DFT results

[PBEsol] orthorhombic Pd2Ta [No. 71], ε_biax = +2.4% in the (001) plane: Fermi velocity averaged over the Fermi surface = 5.018 10⁵ m/s, ΔE vs. the undeformed cell = 21.04 meV per atom, ⟨σ∥⟩ (tension positive) = 8.950 GPa
[PBEsol] orthorhombic Ag2S4SiZn [No. 31], +2% biaxial strain in (001), no Poisson relaxation: ΔE vs. the undeformed cell = 7.442 meV per atom, ⟨σ∥⟩ (tension positive) = 2.835 GPa
[HSE06+D3(BJ)] TaPt2SSe5 [P3m1]: elastic constant C33 = 47.81 GPa, elastic constant C44 = 36.08 GPa, Poisson's ratio (Voigt–Reuss–Hill average) = 0.228
[HSE12] Sr2PdAuN [P4/mmm], on the lattice of Sr2PdCuN: near-Fermi-level density of states (DOS, window half-width ≈ 0.2 eV) = 0.142 states/eV per atom
[HSE06] hexagonal GeLa2Ni2P [No. 187]: mean atomic volume = 20.1 Å³/atom
[LAK] trigonal MgO3Zn2 [No. 164]: calculated VBM–CBM gap = 2.86 eV; vs experiment: MgO3Zn2 (alloy, P63mc): band gap 3.99 eV (film, optical transmission)
[PBEsol] monoclinic AgAu3Li4Te4 [No. 12]: mean distance between the tellurium site and the 6 closest atoms = 2.789 Å
[LDA] tetragonal ordered PbSe0.5Te0.5 [No. 129]: enthalpy of formation = -0.45 eV per atom
[PBEsol] tetragonal AlAsIn2P2 [No. 119]: elastic constant C13 = 54.00 GPa, elastic constant C33 = 95.36 GPa, elastic constant C44 = 43.49 GPa, Poisson's ratio (Voigt–Reuss–Hill average) = 0.291, calculated Vickers hardness (empirical relation) = 5.065 GPa, aggregate compressional wave velocity VP = 5.052 km/s
[HSE06] tetragonal OSSb [No. 139], uniaxial strain ε = +1% along [110] (remark: doubtful): calculated minimum vertical band gap = 1.238 eV
[BEEF-vdW] kesterite-type copper zinc tin sulphide, ε_biax = -2.4% in the (001) plane: ΔE vs. the undeformed cell = 6.074 meV per atom, ⟨σ∥⟩ (tension positive) = -1.911 GPa
[optPBE-vdW] rhombohedral Cu2MgSr [No. 160], in the SrMgZn2 lattice: near-Fermi-level density of states (DOS, window half-width ≈ 0.2 eV) = 0.485 states/eV per atom, Fermi velocity averaged over the Fermi surface = 6.332 10⁵ m/s
[PET-OMAD-S (machine-learned potential)] monoclinic As2BiCd3Sb3Sn3 [No. 8]: enthalpy of formation = 0.02 eV per atom
[GW (G0W0@r²SCAN)] rhombohedral Al5N2P3 [No. 160]: calculated minimum vertical band gap = 1.179 eV
[SevenNet-l3i5 (machine-learned potential)] tetragonal AgHfPd [No. 129]: polycrystalline shear modulus in the Voigt-Reuss-Hill approximation = 31.36 GPa, modulus of elasticity (Hill average) = 86.21 GPa, elastic constant C11 = 131.7 GPa, elastic constant C12 = 109.8 GPa, elastic constant C13 = 100.6 GPa, elastic constant C33 = 147.3 GPa
[WC] cubic BrK3O [No. 221]: CBM effective mass = 0.36 m₀
[PBEsol] tetragonal AgCdCu [No. 107]: frequency of the lowest Γ-point optical mode (negative values denote imaginary frequencies) = 120.4 cm⁻¹, basal-plane ρe-ph at 300 K = 4.297 micro-ohm cm, phonon-limited resistivity along the c axis at 300 K = 5.381 micro-ohm cm, λep = 0.290, electronic mean free path at T = 300 K = 18.63 nm
[HSE06] rhombohedral MgS3SeZn3 [No. 160]: calculated VBM–CBM gap = 2.82 eV
[MACE-MPA-0 (machine-learned potential)] BaSr2Cu6Al3 [C2/m]: transverse sound velocity vt of the polycrystalline aggregate = 2.330 km/s, Debye characteristic temperature from elastic data = 273.6 K
[PBEsol+D3(BJ)] tetragonal Cl4KTl [No. 88]: mean atomic volume = 28.1 Å³/atom; vs experiment: volume 30.33 Å³/atom (diffraction)
[PBEsol] cubic MnPbPd2 [No. 225], +2.4% biaxial strain in (001), no Poisson relaxation (remark: without LO-TO splitting): ω_max(Γ) = 144 cm⁻¹
[vdW-DF2] monoclinic Br2Cl2KPdRb [No. 10]: maximum zone-centre phonon frequency ω_max of the modelled cell = 280.5 cm⁻¹, mixing enthalpy with respect to Pmmm RbKPdBr4 and Pmmm RbKPdCl4 = -3.203 meV per atom
[LDA] cubic GeN2 [No. 205], in the SiN2 lattice: calculated minimum vertical band gap = 5.100 eV
[HSE06] hexagonal HfN3VZr [No. 187]: near-Fermi-level density of states (DOS, window half-width ≈ 0.4 eV) = 0.382 states/eV per atom
[MACE-MPA-0 (machine-learned potential)] orthorhombic CdO3Zn2 [No. 71]: enthalpy of formation = -0.83 eV per atom
[LAK] CaY2AlO [P4/mmm]: near-Fermi-level density of states (DOS, window half-width ≈ 0.2 eV) = 0.417 states/eV per atom
[WC+SOC] tetragonal Pd2PtSc [No. 123], 10 GPa: near-Fermi-level density of states (DOS, window half-width ≈ 0.2 eV) = 0.721 states/eV per atom, Fermi velocity averaged over the Fermi surface = 3.602 10⁵ m/s
[PET-OMat-S (machine-learned potential)] orthorhombic Cu2HgSe2Te2Zr [No. 42], ε_biax = -1% in the (100) plane (remark: without LO-TO splitting): ω_max(Γ) = 252 cm⁻¹
[HSE06] Zn7Rh [Fm-3m]: calculated VBM–CBM gap = 0.00 eV
[r2SCAN] cubic AgFr2I6Mo [No. 225] (remark: without LO-TO splitting): ω_max(Γ) = 167 cm⁻¹
[r2SCAN] scheelite strontium tungsten oxide: unit-cell edge length a = 5.431 Å, c-axis length = 11.93 Å, mass density = 6.330 g cm⁻³, nearest-neighbor distance averaged over all atoms = 1.918 Å, minimum distance from Sr to its nearest neighbors = 2.578 Å, longest Sr bond length in the first coordination shell = 2.616 Å; vs experiment: a = 5.417, c = 11.951 Å (scheelite), density 6.372 g/cm³ (tetragonal, X-ray)
[PBEsol] triclinic Mg2S2Se3TeZn4 [No. 1]: enthalpy of formation = -0.84 eV per atom